Compound & Symmetry & Method & Volume [Å³/atom] & measured \\
\hline
Y-Rh-Ir compound Y$_{2}$Rh$_{3}$Ir & R-3m & r²SCAN & 17.6 & - \\
Mg$_{2}$Cd$_{3}$TeS$_{4}$ & I-4m2 & r2SCAN+rVV10 & 25.6 & - \\
SrNiHf2N4 & Cmcm & r²SCAN & 12.7 & - \\
Pd-Ag compound Pd$_{3}$Ag$_{5}$ & Cmmm & r²SCAN & 16.3 & - \\
La-Rh-Pt compound La$_{4}$RhPt$_{2}$ & C2/m & r²SCAN & 29.3 & - \\
SrLaMg2Ni & P4/mmm & r²SCAN & 28.4 & - \\
BaMgB12 & Fm-3m & r²SCAN & 10.5 & - \\
La$_{3}$FeSiS$_{7}$ & P6$_{3}$ & r²SCAN & 22.3 & - \\
Zr-Ag-Al compound Zr$_{2}$AgAl$_{3}$ & R-3m & r²SCAN & 17.9 & - \\
RbBa2USe5 & Immm & r2SCAN+rVV10 & 35.8 & - \\
Sr-Pd-Bi compound Sr$_{2}$Pd$_{2}$Bi & C2/c & r2SCAN+rVV10 & 25.6 & - \\
Sr-Pd-Ag compound Sr$_{5}$Pd$_{2}$Ag$_{2}$ & Cmce & r²SCAN & 31.2 & - \\
La$_{2}$CdO$_{4}$ (lanthanum cadmium oxide) & C2/m & r²SCAN & 17.6 & - \\
Ta2V3Ru & R-3m & r²SCAN & 15.0 & - \\
copper(II) molybdate & P-1 & r2SCAN+U & 12.8 & - \\
EuCd2I6 & R-3m & r2SCAN+rVV10 & 38.1 & - \\
BaCu$_{2}$CdF$_{8}$ (barium copper cadmium fluoride) & I422 & r2SCAN+U & 14.1 & - \\
C$_{13}$H$_{10}$Br$_{2}$FNO & P-1 & r2SCAN+rVV10 & 11.7 & - \\
Fe-Zn compound Fe$_{5}$Zn$_{4}$ & I4/mmm & r²SCAN & 12.5 & - \\
Pd5AuZn4 & P4/mmm & r²SCAN & 14.4 & - \\
La$_{4}$AsTe$_{3}$ & R-3m & r2SCAN+rVV10 & 32.6 & - \\
Sc6GeC2S3 & C2/m & r²SCAN & 16.7 & - \\
Na$_{2}$Mn$_{2}$TiTe$_{6}$ (sodium manganese titanium telluride) & C2/m & r2SCAN+rVV10 & 28.2 & - \\
La5Pd5Au2 & C2/m & r²SCAN & 24.7 & - \\
Rh-Ag-Zn compound RhAgZn$_{4}$ & C2/m & r²SCAN & 14.3 & - \\
La-Mg compound LaMg$_{4}$ & I4/m & r²SCAN & 26.3 & - \\
TlErSnCl6 & P312 & r2SCAN+rVV10 & 31.7 & - \\
K3NaIr2O9 & P63/mmc & r²SCAN & 14.8 & - \\
Y-Ru-Cu-Zn compound Y$_{4}$RuCu$_{2}$Zn & R-3m & r²SCAN & 20.9 & - \\
HfZr$_{3}$P$_{4}$ (hafnium zirconium phosphide) & P3m1 & r²SCAN & 18.5 & - \\
Fe$_{4}$O$_{3}$F$_{5}$ & Imm2 & r2SCAN+U & 11.2 & - \\
yellow-phase rubidium tin iodide & - & r2SCAN+rVV10 & 41.2 & volume = 41.84 Å³/atom (diffraction) \\